Computed values

## tin dioxide (space group P6222)
PBE results
mean atomic volume: 23.3 Å³/atom
experimental value: SnO2 (P42/mnm): volume = 11.92 Å³/atom (diffraction)

## ErGa3 (space group Pm-3m)
AM05+U results
mean atomic volume: 18.1 Å³/atom
experimental value: volume = 18.67 Å³/atom (diffraction)

## Cu3AsS4 (space group Pmn21)
PBE results
mean atomic volume: 18.8 Å³/atom
experimental value: volume = 18.27 Å³/atom (diffraction)

## BaCaTi2O6 (space group P4/mmm), uniaxial strain ε = +0.5% along [110]
rigid-ion Morse (force field) results
mean atomic volume: 12.1 Å³/atom

## B5NP2As2 (space group R3m)
PBE results
mean atomic volume: 11.5 Å³/atom

## SrSn2Si2 (space group P-3m1), uniaxial strain ε = +1.5% along [0001]
PET-OMAD-S (machine-learned potential) results
mean atomic volume: 25.8 Å³/atom

## Sn2GeSiO8 (space group I-4), +0.8% biaxial strain in the (110) plane
MACE-MPA-0+D3(BJ) (machine-learned potential) results
mean atomic volume: 10.3 Å³/atom

## WTi3O8 (space group C2/m), -1% biaxial strain in the (001) plane
LDA results
remark: doubtful
mean atomic volume: 10.3 Å³/atom

## BaPbZr2O6 (space group Cm), biaxially strained by -2.25% in the (100) plane
SevenNet-l3i5 (machine-learned potential) results
mean atomic volume: 14.9 Å³/atom

## Zr4C3N (space group R-3m)
PBEsol results
mean atomic volume: 12.5 Å³/atom

## P4Te3 (space group R-3m)
LDA results
mean atomic volume: 21.2 Å³/atom

## beta-indium monoselenide
PET-MAD-S 1.6+D3(BJ) (machine-learned potential) results
mean atomic volume: 29.4 Å³/atom

## B2 NbRu (space group Pm-3m)
PET-OMat-S (machine-learned potential) results
mean atomic volume: 16.1 Å³/atom
experimental value: volume = 16.14 Å³/atom (diffraction)

## LaNi2SnSi (space group I4mm)
PBE results
mean atomic volume: 18.7 Å³/atom

## zinc blende magnesium telluride
LDA results
mean atomic volume: 32.3 Å³/atom
experimental value: MgTe (P63mc): volume = 32.42 Å³/atom (diffraction)

## InGa3O6 (space group Cm), at 3 GPa
GFN1-xTB (tight binding) results
mean atomic volume: 12.1 Å³/atom

## FeCo7 (space group Cmm2)
PBE results
mean atomic volume: 10.9 Å³/atom

## InAl3N4 (space group Pm), biaxially strained by +3% in the (001) plane
PET-OMat-S (machine-learned potential) results
mean atomic volume: 12.3 Å³/atom

## Sn2GeSi5 (space group Cm), -1% uniaxial strain along [100]
PBEsol results
mean atomic volume: 23.5 Å³/atom

## Si2GeO6 (space group C222), biaxially strained by +1.5% in the (100) plane
PBE results
mean atomic volume: 15.1 Å³/atom

## Hg2ZnTe3 (space group Imm2), uniaxial strain ε = -2.25% along [100]
MACE-MPA-0 (machine-learned potential) results
mean atomic volume: 34.1 Å³/atom

## HfSiC2 (space group P3m1), biaxially strained by -1.5% in the (0001) plane
PBE results
mean atomic volume: 12.9 Å³/atom

## Au2CuInSn4 (space group Pmn21), at 0.5 GPa
r²SCAN results
mean atomic volume: 23.4 Å³/atom

## Hf2CSi (space group R-3m)
PBE results
mean atomic volume: 15.6 Å³/atom